r2SCAN+SOC predicts that AgZnInTe$_3$ (#8) (remark: The undoped crystal's own electrons and holes change the coefficient by 10 μV/K or more up to 10¹⁸ per cm³ at 600 K and up to 10¹⁹ at 900 K, and the second set's often at heavier doping and lower temperature too. Those values hang on the gap, and on giving electrons and holes the same relaxation time. r2SCAN usually makes a gap too narrow. HSE06 gives these bands a gap of 0.87 eV) has a undoped carriers of each sign (300 K) of 1.9e+14 per cm³, a undoped carriers of each sign (600 K) of 7.8e+16 per cm³ and a undoped carriers of each sign (900 K) of 8.7e+17 per cm³.

r2SCAN and HSE06 predicts that La$_4$MnOSe$_6$ (#186) has a highest polar longitudinal frequency of 369 cm-1.

r2SCAN gives berlinite (AlPO4) (P3121) (remark: signs depend on the cell's orientation) a Pockels coefficient (r11) of -0.28 pm/V and a Pockels coefficient (r41) of -0.03 pm/V.

In experiments on BN (P63/mmc), the refractive index is 1.5364 (single crystal, at 589 nm, along c, imaging spectroscopic ellipsometry). In experiments on BN (hexagonal (h-BN), P63/mmc), the refractive index is 2.1 (in the basal plane). r2SCAN gives BN (boron nitride) (#187) a refractive indices for light polarised (across c) of 2.122 and a refractive indices for light polarised (along c) of 1.636.

r2SCAN gives SrGa$_2$B$_2$O$_7$ (#63) a highest phonon frequency of 1449 cm-1, a highest longitudinal phonon frequency at gamma of 1449 cm-1, a mean phonon frequency of 500 cm-1, a Debye temperature of the mean phonon frequency of 958 K, a widest phonon gap of 220 cm-1 and a zero point energy of 92.9 meV/atom.

r2SCAN+SOC gives hole transport in Cs$_2$GeCl$_6$ (cesium hexachlorogermanate) (#225) a highest power factor over relaxation time (300 K) of 24 ×10¹⁰ W/(m K² s), a highest power factor over relaxation time (600 K) of 32 ×10¹⁰ W/(m K² s) and a highest power factor over relaxation time (900 K) of 33 ×10¹⁰ W/(m K² s).

HSE06+SOC gives negative charge carriers (e⁻) in NaAlF$_4$ (sodium tetrafluoroaluminate) (#63) a Seebeck coefficient at 300 K (doping 1e+18 per cm³) of -422 μV/K, a Seebeck coefficient at 300 K (doping 1e+19 per cm³) of -230 μV/K and a Seebeck coefficient at 300 K (doping 1e+20 per cm³) of -78 μV/K.

HSE06+SOC predicts that hole transport in SrTi(BO$_3$)$_2$ (#148) has a Seebeck coefficient at 600 K (doping 1e+18 per cm³) of 805 μV/K, a Seebeck coefficient at 600 K (doping 1e+19 per cm³) of 607 μV/K, a Seebeck coefficient at 600 K (doping 1e+20 per cm³) of 409 μV/K and a Seebeck coefficient at 600 K (doping 1e+21 per cm³) of 217 μV/K.

r2SCAN predicts that AgC$_2$N$_3$ (silver dicyanamide) (#152) has a powder d of 0.14 pm/V, a largest d with pump and harmonic polarised alike of 0.21 pm/V and a Miller ratio of 0.006 pm/V.

r2SCAN gives Rh$_2$ZnIn (#123) a phonon-limited resistivity at 300 K of 3.8 μΩ cm.

r2SCAN+rVV10 predicts that Y$_4$OsBr$_4$ (#15) has an energy of formation of -1.46 eV/atom.

r2SCAN gives CaSc$_2$SiN$_4$ (#63) (remark: has imaginary modes) a most imaginary phonon frequency of -20 cm-1, a highest phonon frequency of 1001 cm-1 and a highest longitudinal phonon frequency at gamma of 1001 cm-1.

r2SCAN gives LaY3Sc4O12 (Pm) a powder d of 0.35 pm/V, a largest d with pump and harmonic polarised alike of 0.79 pm/V and a Miller ratio of 0.009 pm/V.

r2SCAN+SOC predicts that negative charge carriers (e⁻) in Ba$_2$Ca$_2$BiSbO (#107) (remark: The undoped crystal's own electrons and holes change the coefficient by 10 μV/K or more up to 10¹⁸ per cm³ at 600 K and up to 10¹⁹ at 900 K, and the second set's often at heavier doping and lower temperature too. Those values hang on the gap, and on giving electrons and holes the same relaxation time. r2SCAN usually makes a gap too narrow. HSE06 gives these bands a gap of 0.39 eV) has a Seebeck coefficient at 600 K (doping 1e+18 per cm³) of -128 μV/K, a Seebeck coefficient at 600 K (doping 1e+19 per cm³) of -207 μV/K and a Seebeck coefficient at 600 K (doping 1e+20 per cm³) of -83 μV/K.

r2SCAN+rVV10 gives C$_7$H$_{16}$NPSi (#11) (remark: without LO-TO splitting) a top optical phonon of 3110 cm-1.

r2SCAN predicts that CdGeN$_2$ (cadmium germanium nitride) (#33) has a rms displacement along one axis (N, 0 K) of 5.1 pm, a rms displacement along one axis (N, 300 K) of 7.1 pm, a rms displacement along one axis (Ge, 0 K) of 3.3 pm, a rms displacement along one axis (Ge, 300 K) of 5.8 pm, a rms displacement along one axis (Cd, 0 K) of 3.7 pm and a rms displacement along one axis (Cd, 300 K) of 7.9 pm.

r2SCAN+U and HSE06 gives alpha-ferrous sulfate (#63) a highest polar longitudinal frequency of 1246 cm-1.

r2SCAN gives AgSbO$_3$ (silver antimonate) (#12) (at T = 300 K) a median free path (heat carriers) of 11 nm, a median speed (heat carriers) of 2.4 km/s and a median lifetime (heat carriers) of 4.6 ps.

r2SCAN+rVV10 and r2SCAN predicts that AgCd$_2$AlSe$_4$ (#121) has a largest longitudinal e of 0.29 C/m², a largest longitudinal d of 6.4 pC/N, a largest shear d of 13.0 pC/N, a size of hydrostatic d of 0.0 pC/N, a largest longitudinal g of 75.5 mV m/N and a largest thickness coupling k2 of 1.1 %.

HSE06+SOC gives hole transport in Ruddlesden-Popper Sr$_2$HfO$_4$ a Seebeck coefficient at 600 K (doping 1e+18 per cm³) of 747 μV/K, a Seebeck coefficient at 600 K (doping 1e+19 per cm³) of 549 μV/K, a Seebeck coefficient at 600 K (doping 1e+20 per cm³) of 352 μV/K and a Seebeck coefficient at 600 K (doping 1e+21 per cm³) of 173 μV/K.

r2SCAN+SOC gives negative charge carriers (e⁻) in C$_{16}$H$_{22}$CdN$_4$O$_8$ (#2) a Seebeck coefficient at 900 K (doping 1e+18 per cm³) of -712 μV/K, a Seebeck coefficient at 900 K (doping 1e+19 per cm³) of -513 μV/K, a Seebeck coefficient at 900 K (doping 1e+20 per cm³) of -314 μV/K and a Seebeck coefficient at 900 K (doping 1e+21 per cm³) of -102 μV/K.

r2SCAN+rVV10 and r2SCAN predicts that MoSeS (molybdenum sulfide selenide) (#187) has an elastic constant (C11) of 209 GPa, an elastic constant (C12) of 52.7 GPa, an elastic constant (C13) of 10.9 GPa, an elastic constant (C33) of 48.5 GPa and an elastic constant (C44) of 15.7 GPa.

r2SCAN predicts that half-Heusler YAuSn (#216) (at T = 300 K) has a frequency below which heat is carried in 100 nm grains (50%) of 57 cm-1 and a frequency below which heat is carried in 100 nm grains (90%) of 125 cm-1.

r2SCAN+SOC gives negative charge carriers (e⁻) in ordered Mg$_{0.5}$Hg$_{0.5}$S (#156) a Seebeck coefficient at 600 K (doping 1e+18 per cm³) of -351 μV/K, a Seebeck coefficient at 600 K (doping 1e+19 per cm³) of -168 μV/K and a Seebeck coefficient at 600 K (doping 1e+20 per cm³) of -54 μV/K.

r2SCAN+U gives SmMnO3 (Pnma) an isochoric specific heat at 298 K of 0.391 J/(g K).

r2SCAN predicts that Y$_3$C$_4$ (#128) (at T = 600 K) (remark: metallic, and in good metals electrons carry most of the heat; the lattice part leaves out scattering by electrons, so may be too high) has a lattice thermal conductivity within one 100 nm grain (a) of 1.7 W/(m K), a lattice thermal conductivity within one 100 nm grain (b) of 1.7 W/(m K) and a lattice thermal conductivity within one 100 nm grain (c) of 1.3 W/(m K).

r2SCAN predicts that YSc$_3$(BO$_3$)$_4$ (#2) has an electronic permittivity of 3.51, an ionic permittivity of 10.2, a refractive index of 1.87, a birefringence of 0.085, a reflectance below the gap of 0.093 and an electronic polarisability of 22.8 Å³ per formula unit.

r2SCAN predicts that the 1s core orbital of nitrogen in MgB$_9$N (#166) (reference: TiN, in space group 225) has a binding energy from the valence band top of 396.89 eV, a binding energy shift of -0.28 eV, an initial state part of the shift of -1.80 eV and a screening part of the shift of 1.52 eV.

r2SCAN+SOC predicts that negative charge carriers (e⁻) in Sb$_4$O$_5$Br$_2$ (#14) has a Seebeck coefficient at 600 K (doping 1e+18 per cm³) of -599 μV/K, a Seebeck coefficient at 600 K (doping 1e+19 per cm³) of -402 μV/K, a Seebeck coefficient at 600 K (doping 1e+20 per cm³) of -221 μV/K and a Seebeck coefficient at 600 K (doping 1e+21 per cm³) of -95 μV/K.

r2SCAN+SOC gives negative charge carriers (e⁻) in Au$_7$P$_{10}$I (#162) (remark: The undoped crystal's own electrons and holes change the coefficient by 10 μV/K or more up to 10¹⁸ per cm³ at 600 K and up to 10¹⁹ at 900 K, and the second set's often at heavier doping and lower temperature too. Those values hang on the gap, and on giving electrons and holes the same relaxation time. r2SCAN usually makes a gap too narrow. HSE06 gives these bands a gap of 0.83 eV) a highest power factor over relaxation time (300 K) of 5.9 ×10¹⁰ W/(m K² s), a highest power factor over relaxation time (600 K) of 19 ×10¹⁰ W/(m K² s) and a highest power factor over relaxation time (900 K) of 31 ×10¹⁰ W/(m K² s).

r2SCAN predicts that MnPd$_4$ (#87) has a percent change of axes for 1 percent of volume (a) of 0.33 and a percent change of axes for 1 percent of volume (c) of 0.33.

r2SCAN+SOC predicts that Th$_3$P$_4$ (thorium(IV) phosphide) (#220) (remark: The undoped crystal's own electrons and holes change the coefficient by 10 μV/K or more up to 10¹⁹ per cm³ at 600 K and up to 10²⁰ at 900 K, and the second set's often at heavier doping and lower temperature too. Those values, of which some even have their sign reversed, hang on the gap, and on giving electrons and holes the same relaxation time. r2SCAN usually makes a gap too narrow. HSE06 gives these bands a gap of 0.55 eV) has a undoped Seebeck coefficient (300 K) of -170 μV/K, a undoped Seebeck coefficient (600 K) of -105 μV/K and a undoped Seebeck coefficient (900 K) of -69 μV/K.